First-principles data

compound; space group; system; measured; theory; remark; calculated band gap [eV]
CaMnO3; P63/mmc; -; CaMnO3 (Pnma): optical gap 1.55 eV (at room temperature, from the onset of optical conductivity); r2SCAN; not the ground state; 1.3
InAuO; P-42m; at 2 GPa; -; PBEsol; -; 0.0